{"formula": "CuAu-ordered silver indium selenide", "expt.": "AgInSe2 (I-42d): volume = 27.27 Å³/atom (diffraction)", "xc": "r2SCAN", "cell volume per atom [Å3/atom]": 28.0}
{"formula": "Ti₃Rh₅", "sg": "P4/mmm", "expt.": "Ti3Rh5 (Pbam): volume = 14.24 Å³/atom (diffraction)", "xc": "SevenNet-l3i5 (machine-learned potential)", "remark": "doubtful: it relaxed to a cell whose proportions differ from the given one's by over 8%", "cell volume per atom [Å3/atom]": 14.9}
{"formula": "TiGeSi₂O₈", "sg": "Immm", "case": "(001) biaxial strain, ε = -0.8%", "xc": "r2SCAN", "cell volume per atom [Å3/atom]": 8.7}
{"formula": "Li₂TeS", "sg": "Cm", "xc": "PBEsol", "remark": "doubtful: it relaxed to a cell whose proportions differ from the given one's by over 8%", "cell volume per atom [Å3/atom]": 22.4}
{"formula": "Cu₃Zn", "sg": "P6̄m2", "xc": "rSCAN", "cell volume per atom [Å3/atom]": 12.0}
{"formula": "rutile tin dioxide", "sg": "P4₂/mnm", "expt.": "volume = 11.91 Å³/atom (diffraction)", "xc": "LDA", "cell volume per atom [Å3/atom]": 11.7}
{"formula": "Mo₃Bi", "sg": "Pm3̄n", "xc": "r2SCAN+rVV10", "cell volume per atom [Å3/atom]": 17.2}
{"formula": "ZrSnPt₃Se₁₀", "sg": "P3m1", "case": "at 6 gigapascals", "xc": "HSE06+D3(BJ)", "cell volume per atom [Å3/atom]": 19.4}
{"formula": "La₆AlInC₂", "sg": "Fm3̄m", "xc": "SevenNet-0 (machine-learned potential)", "cell volume per atom [Å3/atom]": 28.6}
{"formula": "Hg₂Zn₂Se₃S", "sg": "C2", "xc": "Stillinger-Weber (force field)", "cell volume per atom [Å3/atom]": 24.6}
{"formula": "Z-phase TaCrN", "case": "(001) biaxial strain, ε = +1.5%", "xc": "HSE06", "cell volume per atom [Å3/atom]": 11.1}
{"formula": "As2OSeS", "sg": "P1", "xc": "LDA", "remark": "doubtful: it relaxed to a cell whose proportions differ from the given one's by over 8%", "cell volume per atom [Å3/atom]": 18.8}
{"formula": "TaCr₂Mn", "sg": "F4̄3m", "case": "(111) biaxial strain, ε = -1.2%", "xc": "r2SCAN", "cell volume per atom [Å3/atom]": 12.6}
{"formula": "Ti₂SSeTe₂", "sg": "P3m1", "case": "(0001) biaxial strain, ε = -3.6%", "xc": "LDA", "cell volume per atom [Å3/atom]": 21.0}
{"formula": "Y3HfN4", "sg": "Cmmm", "xc": "r2SCAN-L", "cell volume per atom [Å3/atom]": 13.6}
{"formula": "CsKRb₂Te₂", "sg": "P3̄m1", "xc": "LDA", "cell volume per atom [Å3/atom]": 38.5}